First-principles data

* spinel zinc manganese oxide: r2SCANh spin contribution to the Mn magnetic moment 3.29 μ_B
* LaOs4Sb12 [Im-3, No. 204]: DFT (LDA) magnetic moment 0.0 μ_B/atom
* magnesium aluminium oxide spinel: r2SCAN, harmonic NAC-corrected ω_max at Γ 855 cm-1
* rock-salt yttrium monoantimonide [Fm-3m, No. 225]: revPBE volume 30 A^3/atom [experiment: volume 29.28 Å³/atom (diffraction)]
* Li2In2SiSe6 [Cc, No. 9], using the r2SCAN-rVV10 relaxed structure: G0W0@HSE06 calculated E_g 3.2 eV [experiment: band gap 2.54 eV (powder)]
* La2O2Te (lanthanum oxytelluride) [I4/mmm, No. 139]: r2SCAN+rVV10 ΔH_f -3.3 eV atom⁻¹
* Tl2TeI6 [P2_1/c, No. 14]: DFT-r2SCAN volume 42 A^3/atom [experiment: volume 40.12 Å³/atom (diffraction)]
* MnPd [Pm-3m, No. 221]: revPBE volume 15 A^3/atom [experiment: volume 15.63 Å³/atom (diffraction)]
* Ag8SiS6 [Pna21]: HSE06+D3 cell parameter a 14.867 Å, cell parameter along the b axis 7.315 Å, c-axis lattice parameter 10.384 Å [experiment: a = 15.024, b = 7.428, c = 10.533 Å (diffraction, on the paper's own axes)]
* cubic boron monoarsenide [F-43m, No. 216]: vdW-DF-cx B_0 136 GPa [experiment: bulk modulus 142 GPa (cubic, single crystal)]
* rhombohedral B4C [R-3m]: HSEsol static ε_r 8 [experiment: static permittivity 10 (rhombohedral)]
* KH (potassium hydride) [Fm-3m, No. 225]: revPBE+D3 volume 22 A^3/atom [experiment: volume 23.15 Å³/atom (diffraction)]
* ThO2 (thorium(IV) oxide) [Fm-3m, No. 225]: vdW-DF3-opt2 volume 15 A^3/atom [experiment: volume 14.57 Å³/atom (diffraction)]
* BiVO2(SeO3)2 [P2_1/c, No. 14]: DFT-PBE (remark: it relaxed far from the starting structure) ΔH_f -1.3 eV atom⁻¹
* FeGa3 (iron trigallide) [P4_2/mnm, No. 136]: r2SCAN+D4 cell parameter a 6.164 Å, c-axis lattice parameter 6.460 Å [experiment: a = 6.263, c = 6.555 Å (tetragonal FeGa3 type, powder, X-ray diffraction)]
* YAB (YAl3(BO3)4) [R32]: BLYP B_0 178 GPa
* CdI2-type magnesium diiodide: DFT-r2SCAN cell parameter a 4.186 Å, c-axis lattice parameter 7.170 Å [experiment: a = 4.14 Å (CdI2 type)]
* Heusler Ni2VGa: DFT-PBEsol volume 12 A^3/atom [experiment: volume 12.23 Å³/atom (diffraction)]
* Bi4O3(BO3)2 [P2_1/c, No. 14]: r2SCAN+rVV10, corrected for spin-orbit coupling ΔH_f -1.7 eV atom⁻¹
* rock-salt LiBr [Fm-3m]: r2SCAN0 (remark: of the electrons alone, at long wavelengths) refractive index (RI) 1.77, refractive index anisotropy (Δn) 0.000 [experiment: refractive index 1.784 (at 589.3 nm)]
* 2H-stannic sulfide [P-3m1, No. 164]: SCAN, Reuss's bound, as under hydrostatic pressure B_0 18 GPa [experiment: bulk modulus 27.9 GPa]
* vacancy-ordered double perovskite Cs2SnBr6 [Fm-3m]: r2SCAN0 calculated E_g 3.6 eV
* CaZn2 [Imma]: PBE0 B_0 44 GPa
* SrHI3O9 [P21/c]: DFT-HSE06 cell parameter a 7.115 Å, cell parameter along the b axis 16.361 Å, c-axis lattice parameter 7.429 Å, lattice angle β 92.68 °